First-principles data

InS$_3$Sc (space group Cmc2$_1$, no. 36) by HSE06+D3(BJ) => wavenumber of the lowest-lying optical phonon at the Brillouin zone centre (negative if imaginary) 45.84 cm-1
GeSi3 (space group P3m1), at 2 GPa by r2SCAN meta-GGA => wavenumber of the lowest-lying optical phonon at the Brillouin zone centre (negative if imaginary) 91.25 cm-1, average κ$_L$ at 300 K 82.91 W/(m K), lattice contribution to the thermal conductivity normal to the c axis at 300 K 93.29 W/(m K), orientation-averaged phonon thermal conductivity at 300 K for isotopically pure material 94.59 W/(m K) [observed: Si0.75Ge0.25 (alloy, amorphous): thermal conductivity 0.76 W/(m K) (film, differential 3-omega), thermal conductivity 0.76 W/(m K) (298 K, sputtered film, out-of-plane)]
CuCdGaS3 (space group Cm) by DFT-LDA => V/N 20 A^3/atom
LiYPtSn (space group F-43m) by DFT (PBEsol) => V/N 18 A^3/atom
Ag$_2$LiMg$_4$ (space group R$\bar{3}$m, no. 166) by SevenNet-0 (machine-learned potential) => G$_{VRH}$ 12.16 GPa, E$_{VRH}$ 32.95 GPa, stiffness matrix element C11 58.03 GPa, stiffness matrix element C12 33.09 GPa, stiffness matrix element C13 24.88 GPa, stiffness matrix element C33 60.21 GPa
ordered PbSi$_{0.25}$Ge$_{0.75}$ (space group P3m1, no. 156), (10$\bar{1}$0) biaxial strain, ε$_∥$ = -2.25%, ε$_⊥$ = 0 by r2SCAN meta-GGA => calculated E$_g$ 0.0 eV
Bi$_3$BrO$_4$ (space group P4/mmm, no. 123) by MACE-MPA-0 (machine-learned potential) => stiffness matrix element C44 7.30 GPa, isotropic Poisson ratio (VRH) 0.362, polycrystalline longitudinal sound velocity 3.445 km/s, transverse acoustic velocity v$_T$ in polycrystalline form 1.604 km/s, Θ$_D$ (elastic) 201.9 K
Ca$_2$FN$_2$ (space group C2/c, no. 15), ε$_{biax}$ = +1% in the (001) plane by HSE06 hybrid DFT => V/N 15 A^3/atom
ordered ZnS$_{0.25}$Se$_{0.5}$Te$_{0.25}$ (space group I$\bar{4}$2m, no. 121) by PET-OMAD-S (machine-learned potential) => K$_0$ 61 GPa
HgTe (space group P3221), +1.2% shear strain between [11-20] and [0001] by DFT (PBEsol) => wavenumber of the lowest-lying optical phonon at the Brillouin zone centre (negative if imaginary) 21.93 cm-1
InAl4As4P (space group R3m) by r2SCAN meta-GGA => ρ 3.922 g/cm³, mean distance to the closest neighbouring atom 2.448 Å, a 4.043 Å, unit-cell parameter c 49.65 Å, average of the 4 shortest interatomic distances from the P site 2.426 Å
W3Si2 (space group P4/mbm) by PET-MAD-S 1.6 (machine-learned potential) => V/N 14 A^3/atom
IrLa$_6$O$_{12}$ (space group R$\bar{3}$, no. 148), +2.4% uniaxial deformation along [0001], cell otherwise fixed by r2SCAN meta-GGA (remark: without LO-TO splitting) => highest-frequency Γ mode without LO–TO splitting 651 cm-1
HgIn4Sb4S (space group R3m), +1% uniaxial strain along [1-100] by r2SCAN meta-GGA => strain energy 0.465 meV/atom, uniaxial stress (+ tensile, − compressive) 0.457 GPa
Hf$_2$Se$_2$Te$_4$W (space group P3m1, no. 156) by r²SCAN+rVV10 => ρ 8.290 g/cm³, mean distance to the closest neighbouring atom 2.758 Å, a 3.750 Å, average of the 6 shortest interatomic distances from the W site 2.758 Å
InGaBi2S2 (space group Cm) by DFT-LDA => wavenumber of the lowest-lying optical phonon at the Brillouin zone centre (negative if imaginary) 44.22 cm-1
BaSnN2 (space group I-42d) by PBEsol+D3(BJ)-ATM => V/N 18 A^3/atom
Nb$_2$O$_7$Pb$_2$ (space group C2/m, no. 12) by DFT-LDA (remark: doubtful: it includes the strain energy of another functional's geometry) => E$_{form}$ -2.4 eV/atom
CaF$_6$Pb$_2$ (space group Immm, no. 71) by SevenNet-0 (machine-learned potential) => wavenumber of the lowest-lying optical phonon at the Brillouin zone centre (negative if imaginary) 54.54 cm-1
Rh3Cu (space group P4/mmm) by DFT (PBEsol) => Θ$_D$ (elastic) 465.0 K
ClGeH$_3$ (space group Cmc2$_1$, no. 36), at 3 GPa by rVV10 => calculated minimum direct band gap 4.261 eV
Ti2VMoN2 (space group Imm2) by DFT (PBEsol) => V/N 12 A^3/atom
ZnCdSe2 (space group P3m1), 3 + 3 superlattice by r²SCAN+D4 => V/N 25 A^3/atom
NbPt$_3$W$_2$ (space group P4/mmm, no. 123) by DFT (PBEsol) => E$_{form}$ -0.4 eV/atom
CGe$_4$Si (space group P3m1, no. 156) by HSE06 hybrid DFT => V/N 19 A^3/atom
Pb$_6$SSe$_5$ (space group C2/m, no. 12) by HISS (remark: doubtful) => hole eff. mass (directional harmonic avg.) 0.129 m₀
HfYZr (space group P3m1, no. 156) by DFT-LDA => electronic DOS in a window of about ±0.2 eV centered on the Fermi energy 1.455 states/eV per atom, average v$_F$ 3.091 10⁵ m/s
BiLuO$_8$PY (space group I$\bar{4}$m2, no. 119) by DFT (PBEsol) => V/N 14 A^3/atom
Ca3Lu4O9 (space group R32) by r2SCAN meta-GGA => conduction-band effective mass 0.43 m₀
CO2 (space group Pa-3), at 2 GPa by DFT-LDA (remark: without LO-TO splitting) => highest-frequency Γ mode without LO–TO splitting 2395 cm-1 [observed: CO2 (alpha-CO2 (cubic), Pa-3): highest zone-centre phonon 2344 cm⁻¹ (film, 65 K, infrared transmission spectroscopy)]
GaInO$_7$Zn$_4$ (space group P6$_3$/mmc, no. 194), uniaxial [1$\bar{1}$00] strain of +2% by PET-OMat-S (machine-learned potential) => strain energy 2.100 meV/atom, uniaxial stress (+ tensile, − compressive) 2.755 GPa
Au$_2$CdGeS$_2$Se$_2$ (space group P1, no. 1) by HSE06 hybrid DFT => E$_{form}$ -0.3 eV/atom